formula; symmetry; system; method; average volume per atom [Å³/atom]; experiment
NiPtCo6; P4/nmm; -; EAM (force field); 11; -
Xe; Im-3m, cubic; -; MACE-MPA-0+D3(BJ) (machine-learned potential); 64; -
C12H11Cl3CoN6; P-1, triclinic; at p = 3 GPa; r2SCAN+D3(BJ); 10; C12H11Cl3CoN6 (P-1) at ambient pressure: volume = 11.87 Å³/atom (100 K, diffraction)
TaNb3N4; P21/m, monoclinic; at p = 6 GPa; SevenNet-l3i5 (machine-learned potential); 11; -
Sr3Fe2SnO9; P-3m1; -; PBEsol; 12; -
Mn5Co; Amm2, orthorhombic; -; PET-OMat-S (machine-learned potential); 11; -
CaB2S4; I4/m, tetragonal; -; MS2; 19; -
Hf2BiAs; R-3m; -; r2SCAN; 23; -
Mg3SnSi2O8; C2/m, monoclinic; -; HSE06; 12; -
ZnSnSe; P3m1, trigonal; -; HSE06; 23; -
Zr2Ta2NbFe; C2/m, monoclinic; -; PET-OMat-S (machine-learned potential); 19; -
UPtSn; F-43m, cubic; -; HSE06; 25; volume = 24.14 Å³/atom (diffraction)
TlSe-type InGaSe2; I4/mcm, tetragonal; biaxial ε∥ = +3.6%, (001) plane; HSE06; 28; -
PbCuO2; Cmmm; -; HSE06; 14; -
Al2Te3; I41md; -; r2SCAN; 36; -
AlCoF6; R-3; -; PET-OMat-S (machine-learned potential); 12; -
AuVF6; R-3, rhombohedral; uniaxial strain ε = +3% along [0001]; PBEsol; 14; -
Na2Li2TiS2O2; C2/m, monoclinic; at p = 8 GPa; r2SCAN; 12; -
C2CdN2Se2; C2/m, monoclinic; at p = 0.5 GPa; LDA; 18; -
Fe2CoPt3; P2/m, monoclinic; -; LDA; 13; -
PdAu6Al; I4/mmm; -; PBEsol; 16; -
LaScO; P4/nmm; -; TM; 25; -
SiS2; P6322; -; BLYP; 31; SiS2 (I-42d): volume = 21.34 Å³/atom (diffraction)
GeSi7; R-3m, rhombohedral; biaxial ε∥ = +1.6%, (0001) plane; r2SCAN; 22; -